r2SCAN+rVV10 predicts that Mg3HfZr2Ni6 [Immm] has a density of states N(E) averaged over approximately E<sub>F</sub> ± 0.4 eV of 0.691 states/eV per atom and a mixing energy relative to MgZrNi<sub>2</sub> and MgHfNi<sub>2</sub> in the Fm-3m structure of 0.549 meV per atom.

DFT-PBEsol predicts that LiBeP [P-6m2, No. 187] has an atomic volume of 12.1 A^3/atom. Experimentally, LiBeP (P4/nmm) has a volume of 13.15 Å³/atom (diffraction).

EV93 gives Sn<sub>2</sub>Si<sub>8</sub>GeC [Cm, No. 8] a theoretical E<sub>g</sub> of 0.00 eV.

DFT-PBEsol gives Hf2PdAl3 [R-3m] an intrinsic resistivity at 300 K of 35.9 uOhm cm.

rVV10 predicts that HgP2 [P63/mmc] (remark: without LO-TO splitting) has a highest optical phonon frequency at Γ of 511 cm^-1.

MACE-MPA-0 (machine-learned potential) predicts that LiCaP [P6<sub>3</sub>/mmc, No. 194] has an E<sub>form</sub> of -1.01 eV atom⁻¹.

LDA+U gives titanium orthosilicate (TiSiO<sub>4</sub>) [Cmmm, No. 65] a m<sub>e</sub>* of 0.88 mₑ.

DFT-HSE06 predicts that ordered Si<sub>0.5</sub>Sn<sub>0.5</sub> [R-3m, No. 166] (under uniaxial strain of +1% in the [0001] direction) has a density of states N(E) averaged over approximately E<sub>F</sub> ± 0.2 eV of 0.122 states/eV per atom.

DFT-HSE06 gives La<sub>2</sub>Y<sub>3</sub>Ta<sub>2</sub>O<sub>12</sub> [C2/m, No. 12] a mixing energy relative to La<sub>5</sub>Ta<sub>2</sub>O<sub>12</sub> and Y<sub>5</sub>Ta<sub>2</sub>O<sub>12</sub> in the C2/m structure of 25.96 meV per atom.

DFT (LDA) gives Al<sub>2</sub>In<sub>2</sub>BiAsSb<sub>2</sub> [Fmm2, No. 42] an atomic volume of 30.1 A^3/atom.

DFT-HSE06 predicts that Ti2Si [I4/mcm] has an E<sub>form</sub> of -0.75 eV atom⁻¹.

GW (G₀W₀@PBE) gives alpha-tungsten trioxide [P4/nmm, No. 129] (under +4.5% shear between [001] and [110]) a theoretical min. direct gap of 1.575 eV. In the lab, unstrained WO3 (P21/c) shows a smallest direct gap of 3.5 eV (direct optical gap, photoelectrochemical).

DFT-r2SCAN predicts that strontium triarsenide (SrAs<sub>3</sub>) [C2/m, No. 12] has a density of states N(E) averaged over approximately E<sub>F</sub> ± 0.2 eV of 0.056 states/eV per atom.

DFT-PBEsol gives Ca<sub>2</sub>AgGa [Fm-3m, No. 225] an E<sub>form</sub> of -0.36 eV atom⁻¹.

PBEsol+D3 gives Li3BiS4 [I-42m] (remark: doubtful) a m<sub>e</sub>* of 0.71 mₑ.

DFT-r2SCAN gives lead metaantimonate (PbSb<sub>2</sub>O<sub>6</sub>) [C2/m, No. 12] a theoretical min. direct gap of 2.876 eV.

DFT-PBEsol predicts that SrCuAgGeS<sub>3</sub>Se [P1, No. 1] (at 4 GPa) has a theoretical E<sub>g</sub> of 0.65 eV.

DFT-HSE06 predicts that Nb2AuC [R-3m] (+0.5% biaxial strain in the (10-10) plane) has a theoretical E<sub>g</sub> of 0.00 eV.

rev-vdW-DF2 predicts that HfSn<sub>4</sub>S<sub>6</sub>Se<sub>4</sub> [P3m1, No. 156] (remark: doubtful: the gap is so narrow that the bands may be inverted) has a m<sub>e</sub>* of 0.42 mₑ.

MACE-MPA-0 (machine-learned potential) gives dicobalt boride (Co<sub>2</sub>B) [I4/mcm, No. 140] (biaxial ε<sub>∥</sub> = +1.6%, (001) plane) a softest optical mode frequency at q = 0 (negative if unstable) of 153.4 cm^-1.

DFT-r2SCAN predicts that PbCdSTe [Cm, No. 8] has a softest optical mode frequency at q = 0 (negative if unstable) of 25.06 cm^-1.

DFT-PBEsol predicts that LiHfIrSn [F-43m, No. 216] has an E<sub>form</sub> of -0.76 eV atom⁻¹.

DFT-PBEsol predicts that ordered Sc<sub>0.75</sub>In<sub>0.25</sub>N [Cmmm, No. 65] (biaxial ε<sub>∥</sub> = +3%, (001) plane) has an energy difference ΔE with respect to the unstrained lattice of 27.26 meV per atom and an average in-plane stress (tensile positive) of 12.18 GPa.

DFT-HSE06 predicts that manganese aluminum germanide (MnAlGe) [I4mm, No. 107] (fixed MnAlSi cell) has a theoretical min. direct gap of 2.159 eV.